Computed values

| compound | symmetry | functional | remark | calculated Eg [eV] | lab value |
|---|---|---|---|---|---|
| trigonal Zn₂SeS | P3m1, no. 156 | DFT-HSE06 | - | 2.7 | - |
| rhombohedral Sr₃Au₂ | R3̄, no. 148 | DFT-r2SCAN | - | 0.0 | - |
| ZnAu2AlF7 | Imma | DFT-HSE06 | - | 1.5 | - |
| TiIr2 | Cmmm | DFT-r2SCAN | - | 0.0 | - |
| rhombohedral Gd₃Y₅O₁₂ | R3̄, no. 148 | DFT-r2SCAN | - | 4.3 | - |
| delafossite copper aluminum oxide | R3̄m, no. 166 | DFT-HSE06 | - | 3.5 | - |
| Ge2Sb2S5 | P-3m1 | G0W0 with spin-orbit coupling | - | 0.8 | - |
| LN-type zinc metastannate | - | DFT-HSE06 | - | 3.2 | band gap 3.4 eV |
| ScTiN2 | R-3m | r2SCAN+rVV10 | - | 0.0 | - |
| rhombohedral Sr₄CdO₅ | R3̄m, no. 166 | DFT-HSE06 | - | 3.8 | - |
| hexagonal KHgSb | P6₃/mmc, no. 194 | DFT-r2SCAN | without spin-orbit coupling | 0.0 | band gap 0.2 eV (roughly, an indirect gap, at 10 K, by angle-resolved photoemission, on a single crystal) |
| rhombohedral barium cyanamide (BaCN₂) | R3̄c, no. 167 | DFT-HSE06 | - | 3.3 | - |
| tetragonal Zn₅Al₂S₈ | I4̄m2, no. 119 | DD-r2SCANH with spin-orbit coupling | - | 4.2 | - |
| monoclinic GaAl₂N₃ | Cm, no. 8 | DD-RSH-CAM with spin-orbit coupling | - | 5.4 | GaAl2N3 (alloy, P63mc): band gap 4.87 eV (film, optical transmittance and reflectance) |
| monoclinic lutetium molybdate (Lu₂Mo₃O₁₂) | C2/c, no. 15 | DFT-HSE06 | - | 4.5 | - |
| monoclinic Cu₂MgGeSe₂S₂ | C2, no. 5 | DFT-HSE06 | - | 1.6 | - |
| triclinic Ba₁₈Sr₃₅CaO₅₄ | P1, no. 1 | DFT-HSE06 | - | 4.2 | - |
| Ho3ZrN4 | Cmmm | DFT-r2SCAN | 4f levels left out | 0.0 | - |
| cubic bismuth stannate | - | DFT-HSE06 | - | 3.8 | Bi2Sn2O7 (phase not stated): optical gap 2.79 eV (powder, direct-transition Tauc plot, UV-vis diffuse reflectance) |
| tetragonal BaMnCuAs₂ | I4̄m2, no. 119 | DFT-r2SCAN | - | 0.0 | - |
| Na2TlGdCl6 | R-3 | DFT-HSE06 | - | 5.3 | - |
| monoclinic Pb₁₅ZnO₁₆ | Cm, no. 8 | HSE06+D3 | - | 3.0 | - |
| Mg7CdTa16O48 | Fmmm | DFT-HSE06 | - | 4.4 | - |
| beta-Au₂Al | - | DFT-r2SCAN | - | 0.0 | Au2Al (phase not stated): band gap 0 eV (metallic, no gap) |
| tetragonal ZnBeTe₂ | I4̄2d, no. 122 | DD-r2SCANH with spin-orbit coupling | - | 2.7 | - |
| tetragonal Cd₂OS | I4̄2d, no. 122 | HSE06 with spin-orbit coupling | - | 1.3 | - |
| Lu3BC3 | Cmcm | DFT-r2SCAN | - | 0.0 | - |
| YGaN2 | Pmc21 | DFT-HSE06 | - | 2.4 | - |
| orthorhombic Tl₃WO₇ | Cmcm, no. 63 | DFT-HSE06 | - | 0.0 | - |
| monoclinic Cu₈Hg₃RhSi₄Te₈Se₈ | C2, no. 5 | r2SCAN+rVV10 | - | 0.0 | - |
| Bi8Se3 | R-3m | HSE06 with spin-orbit coupling | - | 0.0 | - |
| rhombohedral Ba₂MgC₆O₆N₆ | R3̄, no. 148 | DFT-HSE06 | - | 5.7 | - |